First-principles data

crystal & symmetry & system & theory & remark & result & experimental value \\
\hline
Al3Ga4As7 & No. 5 & C2-type order, 62% pairs of dissimilar atoms & HSE06@PBE & - & computed minimum direct band gap 1.812 eV & - \\
MoTi2Se2Te4 & No. 156 & - & rev-vdW-DF2 & - & cell volume per atom 25.3 Å³ per atom & - \\
Co7Ag & P-6m2 & - & MACE-MPA-0 (machine-learned potential) & - & cell volume per atom 11.8 Å³ per atom & - \\
C16H10ZnN4O2 & No. 2 & 2 GPa & HSE06+D3 & - & distance from oxygen to the furthest atom in its first coordination sphere 1.285 Å; relative volume variation -9.658 % & - \\
CoCr8 & No. 139 & (001) plane strained biaxially by +3% & MACE-MPA-0 (machine-learned potential) & - & energy relative to the unstrained structure 25.19 meV per atom; avg. in-plane stress (+ = tension) 11.24 GPa & - \\
B6PBi3Sb2 & P3m1 & - & HSE06 hybrid DFT & - & computed minimum direct band gap 0.582 eV & - \\
MoVTi2S8 & No. 25 & - & rev-vdW-DF2 & - & enthalpy of formation -1.16 eV per atom & - \\
CuAlCo5 & No. 107 & (001) plane strained biaxially by -0.8% & HSE06 hybrid DFT & doubtful & cell volume per atom 11.9 Å³ per atom & - \\
CuNi3Co4 & No. 10 & -1% uniaxial deformation along [010] & EAM (force field) & - & cell volume per atom 11.1 Å³ per atom & - \\
C10H7Br2NO3S & No. 2 & - & rVV10 & - & cell volume per atom 12.3 Å³ per atom & volume 13.14 Å³/atom (293 K, diffraction) \\
MnFrSb & No. 129 & - & SCAN0 & - & total magnetic moment per atom 0.00 Bohr magnetons per atom & - \\
IrCoRhV & No. 47 & - & r2SCAN meta-GGA & - & cell volume per atom 12.7 Å³ per atom & - \\
La4PTe3 & No. 139 & - & HSE12s & - & average DOS within approximately ±0.2 eV of the Fermi level 0.410 states/eV per atom & - \\
C14H8Se2 & No. 14 & - & r2SCAN meta-GGA & - & electron band mass 2.16 m_e & - \\
GaKSe2 & No. 122 & - & DFT (PBEsol) & - & enthalpy of formation -0.90 eV per atom & - \\
TaAsS & No. 129 & - & MACE-MPA-0 (machine-learned potential) & - & C11 216.9 GPa; C12 219.9 GPa; C13 157.2 GPa; C33 363.1 GPa; C44 47.41 GPa & - \\
GaCuSTe & No. 9 & - & EV93 & - & electron band mass 0.14 m_e & - \\
Cu6SrF8 & No. 148 & - & evGW0@r²SCAN & - & computed energy gap 1.91 eV & - \\
ordered BiSb2O4Br0.5Cl0.5 & No. 139 & - & r2SCAN meta-GGA & - & bulk modulus K 76 GPa & - \\
Pd2NiLa3Mg3 & No. 189 & - & r2SCAN meta-GGA & - & cell volume per atom 23.5 Å³ per atom & - \\
ordered TlGaS1.5Te0.5 & No. 6 & - & MN15-L & - & computed minimum direct band gap 0.708 eV & - \\
Co3MoSi5 & No. 119 & - & PET-OMat-S (machine-learned potential) & - & enthalpy of formation -0.38 eV per atom & - \\
Ir2Ti & No. 65 & - & DFT (PBEsol) & - & cell volume per atom 14.3 Å³ per atom & - \\
Sn2Cu3Co3 & No. 47 & +1% uniaxial deformation along [010] & DFT (PBEsol) & - & average DOS within approximately ±0.2 eV of the Fermi level 0.992 states/eV per atom; near-E_F spin polarization -44.67 %; maximum spin magnetic moment on a single atom 0.865 μ_B; energy relative to the unstrained structure 0.483 meV per atom; uniaxial normal stress (compression negative) 1.015 GPa & - \\
ScSF & No. 59 & - & rev-vdW-DF2 & - & enthalpy of formation -2.88 eV per atom & - \\
PaRu2In & Fm-3m & - & DFT (PBEsol) & - & cell volume per atom 18.0 Å³ per atom & - \\
Hf3Rh2PdAl3 & P-62m & -1% biaxial strain in the (0001) plane & DFT (PBEsol) & - & average DOS within approximately ±0.2 eV of the Fermi level 0.450 states/eV per atom; avg. in-plane stress (+ = tension) -1.402 GPa & - \\
InNi5Co4 & No. 123 & - & r2SCAN meta-GGA & without LO-TO splitting & highest optical phonon frequency at Γ 260 1/cm & - \\
CdAg2GeS2Se2 & No. 42 & - & r2SCAN meta-GGA & - & electron band mass 0.10 m_e & - \\
NiCrHf2 & No. 123 & - & SevenNet-0 (machine-learned potential) & - & C44 18.38 GPa; ν_H 0.414; v_L (polycrystal) 4.046 km s⁻¹; transverse wave speed c_T in a polycrystalline solid 1.547 km s⁻¹; Debye temperature Θ_D from the average sound velocity 206.6 K & - \\
MoNaRbF6 & No. 149 & - & DFT (PBEsol) & - & bulk modulus K 21 GPa & - \\
HgPbSe2 & No. 38 & 1 GPa & vdW-DF3-opt2 & - & average DOS within approximately ±0.2 eV of the Fermi level 0.360 states/eV per atom; avg. Fermi velocity v_F 4.013 10⁵ m/s & - \\